Relaxed structures from a DFT study of vanadium (V, which isn't a vacancy) on Li's site in LiTaO3 (R3c)

They can include metastable forms and reference structures, such as a clean host or a free molecule. Learned potentials proposed many of the starting structures, and made any amorphous part.

A periodic cell (Li15O48Ta16V, charge +4), relaxed in DD-RSH-CAM with forces of up to 0.24 eV/Å left:
80
Lattice="5.1374 -8.8982 0 -5.1374 -8.8982 0 -5.1374 -2.9661 -9.201" pbc="T T T"
Li -7.637 -16.301 -9.196
V 0.008 -11.867 -9.028
Ta -5.138 -14.829 -8.458
Ta -7.605 -10.324 -8.472
Ta -2.663 -10.324 -8.469
Ta -5.138 -6.048 -8.477
O -4.245 -19.605 -7.619
O -1.446 -11.673 -7.614
O -4.577 -4.309 -7.624
O -4.106 -16.115 -7.516
O -6.766 -15.073 -7.516
O -1.625 -15.06 -7.524
O -4.533 -13.288 -7.521
O -6.691 -11.674 -7.521
O -4.171 -10.606 -7.471
O -7.096 -8.876 -7.473
O -1.949 -8.85 -7.53
O -4.133 -7.209 -7.477
Li -5.143 -17.778 -6.958
Li -2.576 -13.363 -6.96
Li -7.687 -13.345 -6.959
Li -5.133 -8.899 -6.745
Ta -2.591 -16.32 -6.154
Ta -5.119 -11.886 -6.151
Ta -2.56 -7.392 -6.153
Ta -0.001 -11.866 -6.05
O -3.618 -17.604 -5.207
O -3.191 -14.797 -5.181
O -6.136 -13.16 -5.178
O -0.984 -13.194 -5.185
O -3.494 -12.127 -5.2
O -5.723 -10.339 -5.231
O -0.654 -10.343 -5.189
O -3.588 -8.685 -5.227
O -6.093 -7.659 -5.224
O -0.946 -7.631 -5.177
O -3.158 -5.856 -5.208
O -3.494 -3.156 -5.185
Li -2.646 -10.377 -4.66
Li -7.659 -10.317 -4.66
Li -5.098 -6.002 -4.656
Li -5.138 -14.829 -4.621
Ta -2.577 -13.436 -3.881
Ta -5.138 -8.899 -3.884
Ta -0.065 -8.851 -3.883
Ta -2.495 -4.415 -3.88
O -1.64 -18.031 -2.943
O -4.187 -13.598 -2.891
O 0.968 -13.557 -2.885
O -1.942 -11.857 -2.89
O -4.109 -10.198 -2.94
O 0.983 -10.18 -2.886
O -1.645 -9.107 -2.851
O -4.52 -7.358 -2.941
O 0.59 -7.367 -2.892
O -1.539 -5.722 -2.89
O -1.923 -2.913 -2.854
O -1.562 -14.672 -2.848
Li -2.598 -16.34 -2.391
Li -5.102 -11.878 -2.401
Li -2.573 -7.376 -2.405
Li 0.004 -11.867 -2.247
Ta 0.113 -14.748 -1.666
Ta -2.545 -10.527 -1.676
Ta 2.441 -10.329 -1.67
Ta 0.003 -5.934 -1.597
O -0.577 -13.337 -0.607
O -3.614 -11.678 -0.622
O 1.573 -11.625 -0.602
O -0.988 -10.619 -0.602
O 1.978 -8.814 -0.63
O -1.036 -7.251 -0.619
O -3.484 -6.189 -0.621
O 1.66 -6.172 -0.616
O -0.62 -4.367 -0.625
O -0.781 -16.384 -0.522
O -3.523 -8.919 -0.529
O -0.828 -1.389 -0.524
Li 2.525 -13.295 -0.001
Li -0.016 -8.961 -0.003

A periodic cell (Li15O48Ta16V, charge +3, atomic moments summing to 1 μB), relaxed in DD-RSH-CAM with forces of up to 0.20 eV/Å left:
80
Lattice="5.1374 -8.8982 0 -5.1374 -8.8982 0 -5.1374 -2.9661 -9.201" pbc="T T T"
Li -7.66 -16.293 -9.187
Li -2.618 -16.29 -9.188
V 0.011 -11.798 -8.978
Ta -5.137 -14.828 -8.462
Ta -7.59 -10.351 -8.496
Ta -2.666 -10.329 -8.468
Ta -5.172 -6.023 -8.509
O -4.232 -19.587 -7.624
O -1.488 -11.677 -7.596
O -4.592 -4.291 -7.646
O -4.11 -16.117 -7.516
O -6.76 -15.064 -7.513
O -1.634 -15.063 -7.52
O -4.527 -13.29 -7.521
O -6.685 -11.681 -7.514
O -4.187 -10.601 -7.477
O -7.103 -8.875 -7.494
O -1.958 -8.846 -7.534
O -4.131 -7.176 -7.493
Li -2.577 -13.359 -6.951
Li -7.704 -13.349 -6.963
Li -5.138 -17.775 -6.941
Li -5.14 -8.878 -6.771
Ta -2.59 -16.317 -6.156
Ta -2.56 -7.398 -6.159
Ta -5.124 -11.886 -6.149
Ta -0.01 -11.87 -6.057
O -3.613 -17.61 -5.217
O -3.179 -14.795 -5.181
O -6.137 -13.169 -5.181
O -0.983 -13.195 -5.183
O -3.494 -12.121 -5.204
O -5.732 -10.346 -5.222
O -0.647 -10.345 -5.193
O -3.591 -8.691 -5.234
O -6.089 -7.661 -5.23
O -0.95 -7.644 -5.188
O -3.171 -5.86 -5.213
O -3.5 -3.169 -5.203
Li -5.109 -6.001 -4.653
Li -5.131 -14.85 -4.631
Li -2.632 -10.374 -4.615
Li -7.677 -10.332 -4.609
Ta -2.573 -13.397 -3.859
Ta -5.14 -8.9 -3.883
Ta -0.031 -8.882 -3.863
Ta -2.51 -4.433 -3.883
O -1.634 -18.027 -2.939
O -4.199 -13.582 -2.893
O 0.959 -13.559 -2.889
O -1.96 -11.839 -2.898
O -4.106 -10.191 -2.937
O 1.018 -10.164 -2.89
O -1.629 -9.112 -2.865
O -4.526 -7.355 -2.942
O 0.602 -7.356 -2.908
O -1.55 -5.736 -2.894
O -1.94 -2.92 -2.886
O -1.571 -14.663 -2.848
Li -2.591 -16.35 -2.383
Li -5.119 -11.842 -2.366
Li -2.583 -7.405 -2.386
Li 0.01 -11.829 -2.256
Ta 0.095 -14.753 -1.652
Ta -2.562 -10.462 -1.618
Ta 2.532 -10.354 -1.602
Ta 0.01 -5.935 -1.612
O -0.586 -13.339 -0.599
O -3.598 -11.69 -0.621
O 1.57 -11.641 -0.607
O -0.968 -10.623 -0.607
O -3.379 -8.917 -0.556
O 1.972 -8.818 -0.627
O -1.01 -7.258 -0.624
O -3.484 -6.186 -0.628
O 1.653 -6.166 -0.619
O -0.633 -4.389 -0.626
O -0.875 -1.532 -0.583
O -0.825 -16.334 -0.536
Li 0.009 -8.966 -0.018

A periodic cell (Li15O48Ta16V, charge +2, atomic moments summing to 1.9 μB), relaxed in DD-RSH-CAM with forces of up to 0.14 eV/Å left:
80
Lattice="5.1374 -8.8982 0 -5.1374 -8.8982 0 -5.1374 -2.9661 -9.201" pbc="T T T"
Li -7.671 -16.286 -9.182
Li -2.612 -16.301 -9.192
Li -5.122 -11.906 -9.192
V 0.019 -11.864 -9.022
Ta -5.137 -14.828 -8.462
Ta -7.623 -10.356 -8.486
Ta -2.631 -10.325 -8.488
Ta -5.164 -6.02 -8.498
O -4.224 -19.555 -7.6
O -1.49 -11.68 -7.606
O -4.559 -4.34 -7.616
O -4.11 -16.119 -7.518
O -6.765 -15.066 -7.518
O -1.631 -15.062 -7.516
O -4.524 -13.294 -7.522
O -6.682 -11.672 -7.514
O -4.178 -10.613 -7.496
O -7.096 -8.863 -7.499
O -1.957 -8.844 -7.524
O -4.127 -7.208 -7.501
Li -5.131 -17.784 -6.927
Li -7.699 -13.354 -6.923
Li -2.573 -13.349 -6.927
Li -5.133 -8.896 -6.795
Ta -2.582 -16.314 -6.155
Ta -5.131 -11.882 -6.155
Ta -2.558 -7.405 -6.159
Ta -0.001 -11.865 -6.086
O -3.602 -17.61 -5.219
O -3.182 -14.786 -5.198
O -6.147 -13.162 -5.197
O -0.996 -13.178 -5.206
O -3.496 -12.108 -5.214
O -5.732 -10.337 -5.227
O -0.638 -10.336 -5.209
O -3.588 -8.696 -5.226
O -6.085 -7.651 -5.22
O -0.941 -7.641 -5.197
O -3.174 -5.864 -5.225
O -3.501 -3.174 -5.207
Li -5.139 -14.833 -4.627
Li -2.614 -10.376 -4.597
Li -7.677 -10.349 -4.589
Li -5.116 -5.972 -4.594
Ta -2.58 -13.376 -3.867
Ta -5.138 -8.899 -3.875
Ta -0.018 -8.882 -3.866
Ta -2.546 -4.446 -3.868
O -1.632 -18.033 -2.93
O -1.562 -14.643 -2.884
O -4.201 -13.577 -2.9
O 0.951 -13.579 -2.907
O -1.957 -11.827 -2.912
O -4.109 -10.187 -2.927
O 1.012 -10.182 -2.91
O -1.624 -9.115 -2.886
O -4.528 -7.361 -2.929
O 0.615 -7.363 -2.907
O -1.548 -5.744 -2.904
O -1.949 -2.922 -2.901
Li -2.563 -16.339 -2.335
Li 0.011 -11.865 -2.267
Li -5.129 -11.839 -2.337
Li -2.591 -7.411 -2.336
Ta 0.038 -14.8 -1.597
Ta -2.552 -10.44 -1.602
Ta 2.529 -10.368 -1.599
Ta 0.002 -5.94 -1.607
O -0.924 -16.195 -0.583
O -0.595 -13.31 -0.614
O -3.593 -11.683 -0.622
O 1.558 -11.66 -0.614
O -0.952 -10.614 -0.608
O -3.278 -8.892 -0.594
O 1.967 -8.831 -0.632
O -1.01 -7.244 -0.62
O -3.49 -6.174 -0.627
O 1.642 -6.156 -0.619
O -0.626 -4.4 -0.622
O -0.916 -1.62 -0.608

A periodic cell (Li15O48Ta16V, charge +1, atomic moments summing to 2.7 μB), relaxed in DD-RSH-CAM with forces of up to 0.22 eV/Å left:
80
Lattice="5.1374 -8.8982 0 -5.1374 -8.8982 0 -5.1374 -2.9661 -9.201" pbc="T T T"
Li -7.684 -16.295 -9.189
Li -2.591 -16.308 -9.19
Li -5.125 -11.89 -9.191
V 0.005 -11.864 -8.995
Ta -5.137 -14.831 -8.477
Ta -7.649 -10.359 -8.487
Ta -2.619 -10.345 -8.486
Ta -5.145 -5.994 -8.487
O -4.195 -19.517 -7.548
O -4.116 -16.116 -7.519
O -6.761 -15.068 -7.522
O -1.621 -15.057 -7.514
O -4.53 -13.297 -7.524
O -6.695 -11.67 -7.511
O -1.544 -11.671 -7.546
O -4.201 -10.606 -7.511
O -1.952 -8.856 -7.518
O -7.083 -8.848 -7.515
O -4.122 -7.234 -7.51
O -4.526 -4.399 -7.55
Li -5.128 -17.784 -6.905
Li -2.58 -13.349 -6.904
Li -2.562 -4.462 -6.9
Li -5.136 -8.899 -6.824
Ta -2.572 -16.311 -6.17
Ta -5.136 -11.875 -6.168
Ta -2.56 -7.416 -6.168
Ta 0.001 -11.867 -6.107
O -3.586 -17.605 -5.222
O -3.178 -14.778 -5.218
O -6.152 -13.161 -5.212
O -0.994 -13.169 -5.202
O -3.507 -12.099 -5.22
O -5.739 -10.338 -5.223
O -0.628 -10.345 -5.206
O -3.579 -8.701 -5.218
O -6.084 -7.648 -5.217
O -0.935 -7.646 -5.211
O -3.172 -5.88 -5.227
O -3.507 -3.175 -5.202
Li -5.134 -14.831 -4.615
Li -7.686 -10.358 -4.589
Li -2.595 -10.381 -4.59
Li -5.12 -5.958 -4.591
Ta -2.575 -13.359 -3.875
Ta -5.137 -8.899 -3.874
Ta -0.006 -8.889 -3.874
Ta -2.559 -4.451 -3.873
O -1.626 -18.033 -2.926
O -1.565 -14.638 -2.906
O -4.198 -13.571 -2.911
O 0.946 -13.574 -2.921
O -1.954 -11.822 -2.923
O -4.116 -10.186 -2.922
O 1.012 -10.187 -2.918
O -1.618 -9.118 -2.908
O -4.528 -7.366 -2.928
O 0.623 -7.369 -2.914
O -1.558 -5.748 -2.909
O -1.948 -2.931 -2.912
Li -2.563 -16.327 -2.317
Li -5.128 -11.854 -2.319
Li 0.001 -11.866 -2.284
Li -2.582 -7.414 -2.317
Ta 0.018 -14.811 -1.594
Ta -2.554 -10.409 -1.596
Ta 2.543 -10.384 -1.595
Ta 0.001 -5.935 -1.598
O -1.005 -16.116 -0.62
O -0.603 -13.3 -0.624
O -3.586 -11.672 -0.62
O 1.555 -11.67 -0.619
O -0.942 -10.615 -0.619
O -3.176 -8.86 -0.623
O 1.967 -8.846 -0.626
O -0.995 -7.229 -0.611
O -3.506 -6.167 -0.621
O 1.623 -6.147 -0.61
O -0.619 -4.415 -0.615
O -0.949 -1.71 -0.618

A periodic cell (Li15O48Ta16V, atomic moments summing to 1.9 μB), relaxed in DD-RSH-CAM with forces of up to 0.11 eV/Å left:
80
Lattice="5.1374 -8.8982 0 -5.1374 -8.8982 0 -5.1374 -2.9661 -9.201" pbc="T T T"
Li -7.696 -16.303 -9.194
Li -2.568 -16.318 -9.186
Li -5.135 -11.869 -9.195
V 0.025 -11.871 -8.924
Ta -5.138 -14.83 -8.475
Ta -7.648 -10.354 -8.499
Ta -2.617 -10.343 -8.49
Ta -5.142 -6.001 -8.499
O -4.178 -19.448 -7.538
O -4.117 -16.118 -7.522
O -6.766 -15.069 -7.526
O -1.627 -15.055 -7.515
O -4.529 -13.295 -7.526
O -6.691 -11.666 -7.515
O -1.57 -11.679 -7.528
O -4.21 -10.6 -7.518
O -1.949 -8.858 -7.515
O -7.062 -8.829 -7.523
O -4.12 -7.263 -7.523
O -4.507 -4.462 -7.514
Li -2.572 -13.358 -6.864
Li -5.14 -8.904 -6.866
Li 0.002 -8.873 -6.869
Li -2.553 -4.464 -6.878
Ta -2.566 -16.317 -6.176
Ta -5.14 -11.872 -6.166
Ta 0.028 -11.852 -6.179
Ta -2.569 -7.417 -6.171
O -3.58 -17.607 -5.224
O -3.196 -14.79 -5.222
O -6.14 -13.171 -5.217
O -1.035 -13.158 -5.15
O -3.517 -12.089 -5.218
O -5.746 -10.332 -5.222
O -0.65 -10.309 -5.162
O -3.577 -8.707 -5.211
O -6.078 -7.638 -5.211
O -0.942 -7.625 -5.215
O -3.184 -5.885 -5.232
O -3.46 -3.19 -5.234
Li -2.565 -19.269 -4.6
Li -2.578 -10.394 -4.578
Li -5.133 -5.925 -4.603
Li 0.01 -5.935 -4.585
Ta -2.531 -13.368 -3.908
Ta -5.14 -8.898 -3.871
Ta -0.03 -8.93 -3.912
Ta -2.571 -4.435 -3.893
O -1.629 -18.029 -2.924
O -1.566 -14.653 -2.891
O -4.205 -13.574 -2.92
O 0.94 -13.573 -2.928
O -1.974 -11.819 -2.902
O -4.124 -10.185 -2.917
O 1.021 -10.192 -2.917
O -1.631 -9.112 -2.89
O -4.522 -7.364 -2.925
O 0.612 -7.374 -2.917
O -1.564 -5.744 -2.926
O -1.948 -2.929 -2.913
Li -5.12 -11.874 -2.312
Li -0.009 -11.863 -2.314
Li -2.571 -7.41 -2.303
Li 2.547 -7.433 -2.31
Ta 0.016 -14.82 -1.589
Ta -2.555 -10.406 -1.597
Ta 2.545 -10.38 -1.593
Ta 0.017 -5.934 -1.647
O -0.982 -16.136 -0.609
O -0.604 -13.301 -0.625
O -3.59 -11.673 -0.617
O 1.557 -11.671 -0.617
O -0.939 -10.613 -0.614
O -3.189 -8.857 -0.619
O 1.965 -8.845 -0.627
O -0.998 -7.221 -0.624
O -3.496 -6.154 -0.635
O 1.637 -6.157 -0.619
O -0.62 -4.419 -0.626
O -0.942 -1.694 -0.616

A periodic cell (Li15O48Ta16V, charge -2), relaxed in DD-RSH-CAM with forces of up to 0.20 eV/Å left:
80
Lattice="5.1374 -8.8982 0 -5.1374 -8.8982 0 -5.1374 -2.9661 -9.201" pbc="T T T"
Li -5.154 -11.791 -9.162
Li -2.616 -7.464 -9.186
Li -7.633 -7.429 -9.177
V -0.007 -11.877 -8.691
Ta -5.138 -14.829 -8.491
Ta -7.877 -10.483 -8.508
Ta -2.4 -10.492 -8.507
Ta -5.134 -5.724 -8.509
O -4.111 -16.091 -7.523
O -6.741 -15.093 -7.524
O -1.587 -15.012 -7.506
O -4.558 -13.31 -7.524
O -6.752 -11.663 -7.507
O -4.19 -10.663 -7.511
O -1.935 -8.92 -7.504
O -7.147 -8.845 -7.495
O -4.089 -7.181 -7.489
O -4.337 -19.329 -7.382
O -1.656 -11.895 -7.373
O -4.274 -4.371 -7.381
Li -5.135 -8.903 -7.09
Li -7.583 -13.366 -6.795
Li -2.643 -13.442 -6.794
Li -0.038 -8.787 -6.801
Ta -2.518 -16.366 -6.231
Ta -5.11 -11.798 -6.221
Ta -2.639 -7.434 -6.231
Ta -0.002 -11.869 -6.131
O -3.587 -17.567 -5.195
O -3.177 -14.777 -5.238
O -6.159 -13.153 -5.239
O -3.538 -12.109 -5.193
O -5.773 -10.323 -5.217
O -3.583 -8.737 -5.212
O -0.94 -7.654 -5.231
O -6.059 -7.628 -5.206
O -3.141 -5.905 -5.194
O -0.985 -13.204 -5.12
O -0.659 -10.343 -5.119
O -3.487 -3.152 -5.117
Li -2.577 -10.414 -4.589
Li 2.545 -10.349 -4.595
Li -5.095 -5.926 -4.591
Li -0.003 -5.93 -4.566
Ta -2.579 -13.413 -3.895
Ta -5.138 -8.898 -3.885
Ta -0.047 -8.857 -3.9
Ta -2.516 -4.427 -3.898
O -1.641 -17.998 -2.939
O -1.563 -14.67 -2.879
O -4.187 -13.599 -2.897
O 0.956 -13.59 -2.925
O -1.969 -11.831 -2.924
O -4.141 -10.217 -2.938
O 1.016 -10.175 -2.927
O -1.648 -9.111 -2.882
O -4.491 -7.374 -2.94
O 0.588 -7.368 -2.897
O -1.533 -5.717 -2.898
O -1.926 -2.914 -2.882
Li -0.003 -11.867 -2.372
Li -2.512 -7.378 -2.282
Li 2.514 -7.391 -2.272
Li 0.007 -3.025 -2.278
Ta 0.045 -14.815 -1.609
Ta -2.574 -10.428 -1.614
Ta 2.527 -10.353 -1.615
Ta 0.002 -5.934 -1.494
O -0.913 -16.172 -0.641
O -0.606 -13.318 -0.631
O -3.583 -11.722 -0.636
O 1.565 -11.663 -0.626
O -0.961 -10.609 -0.621
O -3.266 -8.915 -0.645
O 1.909 -8.829 -0.643
O -1.049 -7.214 -0.593
O 1.644 -6.191 -0.596
O -3.473 -6.139 -0.631
O -0.584 -4.383 -0.589
O -0.957 -1.604 -0.643
